Computed values

According to SevenNet-l3i5 (machine-learned potential), A15 trimolybdenum silicide in Pm-3n, #223 has an average volume per atom of 14.9 Å3/atom. Measurements on Mo3Si (Pm-3n) find a volume of 14.58 Å³/atom (diffraction). At the LDA level, monoclinic HgZnCd2Mg2Te6 in C2, #5 (-1% (100) biaxial strain) shows an average volume per atom of 31.5 Å3/atom. At the r2SCAN level, orthorhombic MoTi in Cmmm, #65 shows an average volume per atom of 15.9 Å3/atom. At the PBE+D3(BJ) level, monoclinic Br2Cl3F3 in Cm, #8 (+0.75% (001) biaxial strain) shows an average volume per atom of 23.5 Å3/atom. According to r2SCAN, tetragonal HfSnO2S in P4/mmm, #123 has an average volume per atom of 17.1 Å3/atom. At the PBE+D3(BJ) level, trigonal SnHfSSe3 in P3m1, #156 (P = 3 GPa) shows an average volume per atom of 22.5 Å3/atom. At the PBE level, tetragonal OsK2Cl5Br in I4mm, #107 (+3% (001) biaxial strain) shows an average volume per atom of 29.2 Å3/atom. According to PET-MAD-S 1.6 (machine-learned potential), hcp rhenium (P = 5 GPa) has an average volume per atom of 14.4 Å3/atom. Experimentally, Re (P63/mmc) at ambient pressure has a volume of 14.71 Å³/atom (diffraction). According to MACE-MPA-0 (machine-learned potential), hexagonal yttrium chloride in P6_3/m, #176 (P = 2 GPa) has an average volume per atom of 23.5 Å3/atom. Measurements on YCl3 (C2/m) at ambient pressure find a volume of 31.05 Å³/atom (diffraction). At the PBE level, cubic Al4ZnMgO8 in F-43m, #216 shows an average volume per atom of 9.8 Å3/atom. At the PBE level, tetragonal Ga5CoTi in P4/mmm, #123 (P = 3 GPa) shows an average volume per atom of 15.2 Å3/atom. At the r2SCAN level, rutile-type zinc fluoride shows an average volume per atom of 11.6 Å3/atom. Experimentally, it has a volume of 11.56 Å³/atom (293 K, diffraction).